Calculated properties

When orthorhombic K3Pd2AuH7 [#47] (wavelength: 633, thickness: 10) is calculated with r²SCAN+rVV10, the smallest eigenvalue of the plasma frequency tensor is 0.21 eV, the energy width ΔE of the transparent range above the lowest plasmon resonance is 0.00 eV, the reflectivity at 633 nm is 56 %, the Q_LSP (−ε′/ε″) at 633 nm is 0.00, the perceptual lightness L* is 70 and the colour coordinate a* is 10.

We ran a learned potential, Reuss's bound at 300 K, on a structure that the potential relaxed and DFT didn't on cubic Tl2Ba2O3 [#199] and found that its bulk modulus in the Reuss approximation at 300 K computed with a machine-learned force field is 53.2 GPa.

When YMg2 Laves phase is calculated with r2SCAN, the r2SCAN electron-phonon resistivity at 300 K in the lowest-resistivity direction is 37.42 μΩ cm.

When tetragonal NaTlTe [#129] is calculated with r²SCAN+rVV10, the ΔHf is -0.7 eV atom⁻¹.

We ran r2SCAN on hexagonal LaNiPb [#187] and found that its density ρ is 9.11 g/cc, its cohesive energy of the solid is 4.25 eV atom⁻¹ and its electronic DOS g(EF) is 0.555 per eV per atom.

When tetragonal Cu2MoTe4 [#121] is calculated with rev-vdW-DF2, the mean atomic volume is 27 Å³/atom.

When orthorhombic AuGaS3 [#51] is calculated with HSE06+D3, the calculated Eg (direct) is 0.96 eV, the bandgap calculated with spin–orbit coupling (SOC) is 0.91 eV, the density ρ is 5.73 g/cc and the E_compound − E_competing phases is 72 meV atom⁻¹.

When tetragonal LiMgPS4 [#82] is calculated with PBEsol, the calculated Eg (direct) is 2.79 eV.

Measurements on YbAl2 (Fd-3m) find a band gap of 0 eV (a metal, no gap). When C15 YbAl2 is calculated with r2SCAN, the calculated bandgap energy is 0.0 eV.

We ran HSE06 on trigonal HgCd2Br6 [#162] and found that its calculated Eg (direct) is 3.40 eV.

When trigonal Mg2RuH6 [#147] is calculated with HSE06, the calculated bandgap energy is 4.1 eV.

When Cs3SbO4 [Pnma] is calculated with r²SCAN+rVV10, the εs is 8.

In the lab, Ba2As (I4/mmm) shows a volume of 38.07 Å³/atom (diffraction). We ran r²SCAN+rVV10 on Ba2As [I4/mmm] and found that its mean atomic volume is 37 Å³/atom.

When tetragonal La2MgNi2 [#127] is calculated with PBEsol, the electrical resistivity at 300 K is 50 μΩ cm.

When hexagonal ZrMoP [#189] is calculated with r2SCAN, the r2SCAN electron-phonon resistivity at 300 K in the lowest-resistivity direction is 33.53 μΩ cm.

When La2ScIn [P4/mmm] is calculated with r2SCAN, the density ρ is 6.16 g/cc, the E_compound − E_competing phases is 66 meV atom⁻¹, the cohesive energy of the solid is 3.89 eV atom⁻¹ and the electronic DOS g(EF) is 0.93 per eV per atom.

When Zr2I3Cl [Pmn21] is calculated with HSE06 with spin-orbit coupling, the Eg,dir − Eg (HSE06+SOC) is 0.05 eV and the HSE06 band gap reduction due to spin-orbit coupling is 0.02 eV.

In experiments on CdGa2O4 (Fd-3m), the band gap is 3.5 eV (powder, diffuse reflectance). We ran DD-r²SCANH with spin-orbit coupling on spinel CdGa2O4 [Fd-3m] and found that its calculated bandgap energy is 4.4 eV.

We ran r²SCAN+rVV10, averaged at 300 K on tetragonal CuCd2InSe4 [#121] and found that its mean hole effective mass mh* is 0.94 mₑ.

When rhombohedral Ba2PbThO6 [#148] is calculated with r2SCAN, the calculated bandgap energy is 2.8 eV.

In the lab, ThOS (P4/nmm) shows a density of 8.78 g/cm³ (PbFCl type, X-ray density). We ran r2SCAN on tetragonal ThOS [#129] and found that its density ρ is 8.68 g/cc, its E_compound − E_competing phases is -103 meV atom⁻¹ and its cohesive energy of the solid is 7.25 eV atom⁻¹.

When Ba2NI [P-3m1] is calculated with DD-r²SCANH with spin-orbit coupling, the minimum direct energy gap less the fundamental gap with the dielectric-dependent hybrid DD-r²SCANH is 0.00 eV.

We ran a learned potential, harmonic, on a structure that the potential relaxed and DFT didn't on tetragonal CaNi2B2N [#139] and found that its frequency of the softest zone-centre optic mode with a machine-learning interatomic potential (negative when imaginary) is 191 1/cm, its highest Γ-point phonon frequency without LO-TO splitting (machine-learning potential) is 1212 1/cm, its lowest vibrational wavenumber among modes that double the unit cell (machine-learned force field, negative when imaginary) is 107 1/cm, its wavenumber of the largest imaginary mode from a machine-learned force field (written as negative, 0 if absent) is 0 1/cm, its highest phonon frequency from a machine-learned interatomic potential is 1222 1/cm and its ⟨ωph⟩ (ML potential) is 392 1/cm.

We ran r2SCAN on cubic MgPd3H [#221] and found that its highest Γ-point phonon frequency without LO–TO splitting is 421 1/cm, its min. optical phonon freq. is 119 1/cm and its in-phase vibration frequency of H and its periodic replicas is 411 1/cm.